{"formula": "NbTa", "sg": "Pm-3m", "xc": "vdW-DF-cx", "average volume per atom [Å³ per atom]": 17.7}
{"formula": "SnSi2Ge3", "sg": "I-4m2", "xc": "PET-OMAD-S (machine-learned potential)", "average volume per atom [Å³ per atom]": 23.4}
{"formula": "SnIn3", "sg": "Cmmm", "xc": "PBEsol", "average volume per atom [Å³ per atom]": 26.3}
{"formula": "PbHgBa", "sg": "C2/m", "xc": "PBEsol", "average volume per atom [Å³ per atom]": 31.9}
{"formula": "Mg2PBr", "sg": "P-6m2", "xc": "PET-OMAD-S+D3(BJ) (machine-learned potential)", "average volume per atom [Å³ per atom]": 23.3}
{"formula": "CSi3", "sg": "P3m1", "xc": "PBE", "average volume per atom [Å³ per atom]": 14.9}
{"formula": "CuPt-type AlInP2", "xc": "GFN1-xTB (tight binding)", "average volume per atom [Å³ per atom]": 23.8}
{"formula": "InAu3", "sg": "Pmmn", "xc": "PET-OMat-S (machine-learned potential)", "average volume per atom [Å³ per atom]": 18.9, "measured": "volume = 17.98 Å³/atom (diffraction)"}
{"formula": "Pd3W3SiGe2", "sg": "P-6", "xc": "PBEsol", "average volume per atom [Å³ per atom]": 14.8}
{"formula": "spinel MgRh2O4", "sg": "Fd-3m", "xc": "MACE-MPA-0 (machine-learned potential)", "average volume per atom [Å³ per atom]": 11.6, "measured": "volume = 11.08 Å³/atom (diffraction)"}
{"formula": "In2GaSb3", "sg": "P3m1", "xc": "PET-OMat-S (machine-learned potential)", "average volume per atom [Å³ per atom]": 34.4}
{"formula": "Si2N2O", "sg": "Cmc21", "xc": "PBE", "average volume per atom [Å³ per atom]": 12.2, "measured": "volume = 11.81 Å³/atom (diffraction)"}
{"formula": "rock-salt NaH", "xc": "r²SCAN+D3(BJ)-ATM", "average volume per atom [Å³ per atom]": 13.4, "measured": "volume = 14.53 Å³/atom (diffraction)"}
{"formula": "MnZrSrBaO6", "sg": "Pmmm", "xc": "PBE", "remark": "not the ground state", "average volume per atom [Å³ per atom]": 13.2}
{"formula": "Hf2SnO6", "sg": "C222", "xc": "PBEsol", "average volume per atom [Å³ per atom]": 24.3}
{"formula": "rhombohedral TiBaO3", "sg": "R3m", "xc": "PBE", "average volume per atom [Å³ per atom]": 13.5, "measured": "volume = 12.83 Å³/atom (diffraction)"}